DFT results

At the LDA level, Ta2Mo3Ni (#166) shows an electronic density of states near the Fermi level (within about 0.2 eV) of 1.216 states/eV per atom.
At the BLYP level, TiRu7 (#225) (remark: doubtful) shows an electronic density of states near the Fermi level (within about 0.2 eV) of 1.223 states/eV per atom.
At the r2SCAN+SOC level, LuOsH6 (#166) shows an electronic density of states near the Fermi level (within about 0.2 eV) of 0.122 states/eV per atom, a largest single-site spin moment (m_max) of 0.767 μB and a largest magnitude of the atomic orbital moment μL of 0.010 μB.
According to LAK, Ag3BiS4 (#12) has an electronic density of states near the Fermi level (within about 0.2 eV) of 0.375 states/eV per atom.
At the r²SCAN level, BaAu3Si (#160) shows an electronic density of states near the Fermi level (within about 0.2 eV) of 0.296 states/eV per atom.
At the LDA level, Hf2NiAl (#25) shows an electronic density of states near the Fermi level (within about 0.2 eV) of 0.938 states/eV per atom and a Fermi velocity averaged over the Fermi surface of 2.176 10⁵ m/s.
According to GGA-PBEsol, anti-CdI2-type Ti2O (#164) (-2% strain applied along the [1-100] axis) has an electronic density of states near the Fermi level (within about 0.2 eV) of 0.364 states/eV per atom, a Fermi velocity averaged over the Fermi surface of 3.741 10⁵ m/s, a strain energy of 4.213 meV per atom and a uniaxial tensile stress (negative in compression) of -5.670 GPa.
According to LDA, V2S3Te (P3m1) has an electronic density of states near the Fermi level (within about 0.2 eV) of 0.901 states/eV per atom and a largest single-site spin moment (m_max) of 0.000 μB.
At the HSE06 level, RhPdZnGa (#216) shows an electronic density of states near the Fermi level (within about 0.2 eV) of 0.338 states/eV per atom and a Fermi velocity averaged over the Fermi surface of 6.458 10⁵ m/s.
According to r2SCAN+rVV10, Ti5Cr (#123) has an electronic density of states near the Fermi level (within about 0.2 eV) of 1.625 states/eV per atom.
According to r²SCAN, Sc2Ni2Si (#71) has an electronic density of states near the Fermi level (within about 0.2 eV) of 0.732 states/eV per atom.
According to r²SCAN, TeN2 (#227) has an electronic density of states near the Fermi level (within about 0.2 eV) of 0.379 states/eV per atom.
According to GGA-PBEsol, NbTiMo4 (Cmmm) has an electronic density of states near the Fermi level (within about 0.2 eV) of 0.582 states/eV per atom, a G_VRH of 102.4 GPa, an isotropic Young's modulus in the Voigt–Reuss–Hill (VRH) scheme of 267.5 GPa, a ν (Hill average) of 0.306, a longitudinal sound velocity vl (polycrystalline) of 6.280 km/s and a transverse wave speed cT in a polycrystalline solid of 3.322 km/s.
According to r2SCAN+SOC, LaPt2Al2 (#139) has an electronic density of states near the Fermi level (within about 0.2 eV) of 0.617 states/eV per atom.
At the optB88-vdW level, Ti6CSb (#148) shows an electronic density of states near the Fermi level (within about 0.2 eV) of 0.706 states/eV per atom.
At the rSCAN level, Sr2CaInN3 (#123) shows an electronic density of states near the Fermi level (within about 0.2 eV) of 0.227 states/eV per atom.
At the HISS level, Sc3Pb2 (R-3m) shows an electronic density of states near the Fermi level (within about 0.2 eV) of 0.426 states/eV per atom.
According to LDA, WOBr3 (#12) (+2% strain applied along the [100] axis) has an electronic density of states near the Fermi level (within about 0.2 eV) of 0.922 states/eV per atom.
At the BEEF-vdW level, 1T-NbSe2 (pressure: 2 GPa) shows an electronic density of states near the Fermi level (within about 0.2 eV) of 0.594 states/eV per atom and a Fermi velocity averaged over the Fermi surface of 4.681 10⁵ m/s.
According to LAK, SrFe2PAs (I4mm) has an electronic density of states near the Fermi level (within about 0.2 eV) of 0.543 states/eV per atom.
At the vdW-DF2 level, ordered W0.5Mo0.5Rh (#47) shows an electronic density of states near the Fermi level (within about 0.2 eV) of 0.606 states/eV per atom, a ħω_p (directional average) of 6.462 eV and a direction-averaged ρλ of 7.994 10⁻¹⁶ Ω m².
According to r2SCAN+SOC, PtAg3 (#221) (+3% strain applied along the [111] axis) has an electronic density of states near the Fermi level (within about 0.2 eV) of 0.291 states/eV per atom, a strain energy of 6.688 meV per atom and a uniaxial tensile stress (negative in compression) of 4.292 GPa.
At the LAK level, ScLaInSn (#216) shows an electronic density of states near the Fermi level (within about 0.2 eV) of 0.924 states/eV per atom and a Fermi velocity averaged over the Fermi surface of 3.453 10⁵ m/s.
At the vdW-DF-cx level, ZrTaSnS6 (P3m1) shows an electronic density of states near the Fermi level (within about 0.2 eV) of 0.286 states/eV per atom.
According to HSE06, Al2Si (#129) (keeping the Mg2Si lattice) has an electronic density of states near the Fermi level (within about 0.2 eV) of 0.389 states/eV per atom.
According to HSE06, ordered CaHf0.5Zr0.5Sb0.5P1.5 (#6) has an electronic density of states near the Fermi level (within about 0.2 eV) of 0.105 states/eV per atom.
At the BEEF-vdW level, TiPd5Si4 (P4/mmm) shows an electronic density of states near the Fermi level (within about 0.2 eV) of 0.583 states/eV per atom, an electron spin polarization in an energy window around EF of 5.58 % and a largest single-site spin moment (m_max) of 0.645 μB.
At the HSE06 level, ε-Ti2N shows an electronic density of states near the Fermi level (within about 0.2 eV) of 0.340 states/eV per atom.
At the SCAN+rVV10 level, AgIn (#194) shows an electronic density of states near the Fermi level (within about 0.2 eV) of 0.402 states/eV per atom and a Fermi velocity averaged over the Fermi surface of 10.90 10⁵ m/s.
According to LDA, ZrIr2In (#139) has an electronic density of states near the Fermi level (within about 0.2 eV) of 0.257 states/eV per atom and a Fermi velocity averaged over the Fermi surface of 8.106 10⁵ m/s.
According to r²SCAN, ZrNi2Si2 (#139) (-0.75% strain applied along the [001] axis) has an electronic density of states near the Fermi level (within about 0.2 eV) of 0.529 states/eV per atom, a ħω_p (directional average) of 5.407 eV, an in-plane Drude plasma frequency of 4.704 eV, a free-carrier plasma energy in the c direction of 6.593 eV, a direction-averaged ρλ of 9.611 10⁻¹⁶ Ω m² and a ρ0λ within the basal plane of 11.77 10⁻¹⁶ Ω m².
At the HSE06 level, hexagonal MnCoGe (P63/mmc) shows an electronic density of states near the Fermi level (within about 0.2 eV) of 0.309 states/eV per atom, an electron spin polarization in an energy window around EF of -20.70 % and a largest single-site spin moment (m_max) of 3.973 μB. Experiment gives it an ordered moment of 2.4 μB (hexagonal Ni2In-type, for Mn, NMR).